Calculated properties

When GdAg24AlRh6F48 [P1] is calculated with r2SCAN, the bulk elastic modulus is 58 GPa.

When Pd5Al4Sn2 [P-3m1] is calculated with r2SCAN, the bulk elastic modulus is 125 GPa.

When PdIn3 [Pnma] is calculated with r2SCAN, the bulk elastic modulus is 77 GPa.

We ran r2SCAN+D4 on VO2F·H2O [Pc] and found that its bulk elastic modulus is 35 GPa.

We ran r2SCAN on Y6SnS4 [Cmcm] and found that its bulk elastic modulus is 84 GPa.

When CsNb3O6 [P-62m] is calculated with r2SCAN+rVV10, the bulk elastic modulus is 85 GPa.

When InGa2O4F [R-3m] is calculated with r2SCAN+rVV10, the bulk elastic modulus is 189 GPa.

When Bi2MgO4 [R-3m] is calculated with r2SCAN+rVV10, the bulk elastic modulus is 64 GPa.

When TlAlW2O8 [P-3m1] is calculated with r2SCAN, the bulk elastic modulus is 45 GPa.

Measurements on Ni2B (I4/mcm) find a bulk modulus of 236.8 GPa (powder, high-pressure X-ray diffraction). When Ni2B (dinickel boride) [Fddd] is calculated with r2SCAN, the bulk elastic modulus is 278 GPa.

Measurements on HgF2 (Fm-3m) find a bulk modulus of 94.4 GPa (powder, high-pressure X-ray diffraction). We ran r2SCAN+rVV10 on fluorite-type mercuric fluoride and found that its bulk elastic modulus is 111 GPa.

We ran r2SCAN on MgPt [P63/mmc] and found that its bulk elastic modulus is 97 GPa.

We ran r2SCAN on LaAgPb2 [P4/mmm] and found that its bulk elastic modulus is 57 GPa.

We ran r2SCAN+U on Na2V(PO4)2 [P-3] and found that its bulk elastic modulus is 63 GPa.

When ScHf3N4Te2 [P-3m1] is calculated with PBEsol, the bulk elastic modulus is 130 GPa.

When Re3Si [P42/n] is calculated with r2SCAN, the bulk elastic modulus is 326 GPa.